Calculated properties

Task: estimate the r²SCAN result for Ba₂Ag₂Sn (C2/c).
Answer: V/N 30.9 Å3/atom

Task: estimate the PBEsol result for FeAl (Imma).
Answer: V/N 12.2 Å3/atom
When FeAl (Pm-3m) is measured, the volume is 12.32 Å³/atom (diffraction).

Q: What does PET-OMat-S (machine-learned potential) give for Hf₂Zr₂TiN₅ (I4mm)?
A: The V/N is 11.5 Å3/atom.

Q: What does PBEsol give for InGa3N2Sb2 (R3m)?
A: The V/N is 20.3 Å3/atom.

Q: What does PET-OMat-S (machine-learned potential) give for ordered Hf₀.₂₅Ti₀.₇₅C (Cmce)?
A: The V/N is 11.4 Å3/atom.

Q: What does MACE-MPA-0 (machine-learned potential) give for ordered Cr₃Sn₀.₅Si₀.₅ (Pm3̄)?
A: The V/N is 12.4 Å3/atom.

Task: estimate the PET-MAD-S 1.6 (machine-learned potential) result for Sc₄Sb₂PS (Cmmm).
Answer: V/N 22.2 Å3/atom

Task: estimate the mBEEF result for chalcopyrite ZnSiP₂.
Answer: V/N 18.9 Å3/atom

Task: estimate the r²SCAN result for Y4In3GaAl8 (I4/mmm).
Answer: V/N 20.4 Å3/atom

Task: estimate the PET-OMat-S+D3(BJ) (machine-learned potential) result for NaAgIn₂Te₄ (I4̄2m).
Answer: V/N 35.3 Å3/atom

Task: estimate the PET-OMAD-S (machine-learned potential) result for SrAsP2 (P-1).
Answer: V/N 22.8 Å3/atom

Q: What does r2SCAN+rVV10 give for Pb3Sn2S4Se (I4mm)?
A: The V/N is 26.1 Å3/atom.

Task: estimate the MACE-MPA-0 (machine-learned potential) result for LaTaN₂O (Fmmm).
Answer: V/N 13.3 Å3/atom

Task: estimate the MACE-MPA-0 (machine-learned potential) result for Sr₂NiO₃Cl (P4/nmm).
Answer: V/N 16.4 Å3/atom

Q: What does WC give for BaY₂O₄ (Fd3̄m)?
A: The V/N is 17.4 Å3/atom.

Task: estimate the r²SCAN result for Mg₈Sb₃AsN₂ (Amm2).
Answer: V/N 18.7 Å3/atom

Q: What does r²SCAN give for AuInTe₄ (P1̄)?
A: The V/N is 30.2 Å3/atom.

Q: What does BEEF-vdW give for LaRhGa₄Si₂ (P4/mmm)?
A: The V/N is 18.9 Å3/atom.

Q: What does PBEsol give for FrCs₃H₄O₄ (P1)?
A: The V/N is 17.8 Å3/atom.

Task: estimate the HSE06 result for SrLuF₅ (C2/c).
Answer: V/N 13.5 Å3/atom

Task: estimate the r2SCAN+rVV10 result for Nb₂FePtSn₂ (I4̄2d).
Answer: V/N 18.7 Å3/atom

Task: estimate the r2SCAN+rVV10 result for MnSnSe₄ (C2/m).
Answer: V/N 23.8 Å3/atom

Task: estimate the r²SCAN result for CaPb₃O₂Po₂ (Imma).
Answer: V/N 27.3 Å3/atom

Q: What does r²SCAN give for Co5InAl4 (P4/mmm)?
A: The V/N is 12.0 Å3/atom.